Task: estimate the r2SCAN result for LiBF₄ (I-4, No. 82).
Answer: volume per atom 15 Å³/atom
Experimentally, LiBF4 (P3121) has a volume of 12.67 Å³/atom (200 K, diffraction).

Task: estimate the PBE result for Ni₃Ga₇ (Im-3m, No. 229).
Answer: volume per atom 15 Å³/atom

Task: estimate the r2SCAN result for NaLuW₂O₈ (I-4m2, No. 119).
Answer: volume per atom 14 Å³/atom

Task: estimate the r²SCAN+rVV10 result for NiSnO₂(OH)₂ (P2₁, No. 4).
Answer: volume per atom 9 Å³/atom

Task: estimate the r2SCAN result for BaZrSiO₅ (C2/c, No. 15).
Answer: volume per atom 14 Å³/atom

Task: estimate the r²SCANh result for Ra₃SeF₄ (R-3m, No. 166).
Answer: volume per atom 26 Å³/atom

Task: estimate the PBE result for Mn₃B₂ (P4/mbm, No. 127).
Answer: volume per atom 9 Å³/atom

Task: estimate the r2SCAN result for Ir3Sn (I4/mmm).
Answer: volume per atom 15 Å³/atom

Q: What does r²SCAN+rVV10 give for cubic perovskite CsHgF₃?
A: The volume per atom is 19 Å³/atom.
As measured, it has a volume of 19.09 Å³/atom (diffraction).

Q: What does PBE give for Sr₂CuPdO₄ (I-42m, No. 121)?
A: The volume per atom is 14 Å³/atom.

Task: estimate the r²SCAN+U result for Na₂Mn₃Cl₈ (R-3m, No. 166).
Answer: volume per atom 24 Å³/atom
In the lab, it shows a volume of 24.19 Å³/atom (diffraction).

Task: estimate the r²SCAN+rVV10 result for PdSe₂Br₆ (P-1, No. 2).
Answer: volume per atom 30 Å³/atom

Q: What does r2SCAN give for PtIn₆Ge₂O₉ (Fm-3m, No. 225)?
A: The volume per atom is 14 Å³/atom.
Experimentally, it has a volume of 14.14 Å³/atom (293 K, diffraction).

Q: What does r²SCAN+U+rVV10 give for LaVO₃ (C2/c, No. 15)?
A: The volume per atom is 12 Å³/atom.
As measured, LaVO3 (Pnma) has a volume of 12.08 Å³/atom (diffraction).

Task: estimate the PBE result for 2H-MoTe2 (P63/mmc).
Answer: volume per atom 28 Å³/atom
Measurements on it find a volume of 24.96 Å³/atom (diffraction).

Q: What does r2SCAN give for LaZnSn (P-6m2, No. 187)?
A: The volume per atom is 26 Å³/atom.

Task: estimate the r²SCAN+rVV10 result for Cs₂PtN₂ (Immm, No. 71).
Answer: volume per atom 28 Å³/atom

Task: estimate the r²SCAN+rVV10 result for SeO₂ (P2₁/m, No. 11).
Answer: volume per atom 15 Å³/atom
In the lab, SeO2 (P42/mbc) shows a volume of 14.65 Å³/atom (173 K, diffraction).

Q: What does r²SCAN+rVV10 give for orthorhombic BaI₂ (Pnma, No. 62)?
A: The volume per atom is 42 Å³/atom.
Experimentally, it has a volume of 42.18 Å³/atom (diffraction).

Q: What does r²SCAN+rVV10 give for RbGdTe₄ (P4/nbm, No. 125)?
A: The volume per atom is 35 Å³/atom.
Measurements on it find a volume of 35.29 Å³/atom (diffraction).

Q: What does r²SCAN+rVV10 give for KIr₂As₂ (I4/mmm, No. 139)?
A: The volume per atom is 21 Å³/atom.

Task: estimate the r²SCAN+U+rVV10 result for MnBr2 (Pbcn).
Answer: volume per atom 26 Å³/atom

Q: What does r2SCAN give for Zr₃Ni₂CuGa₃ (P-62m, No. 189)?
A: The volume per atom is 16 Å³/atom.

Q: What does r²SCAN+rVV10 give for VO(OH) (P2₁2₁2₁, No. 19)?
A: The volume per atom is 8 Å³/atom.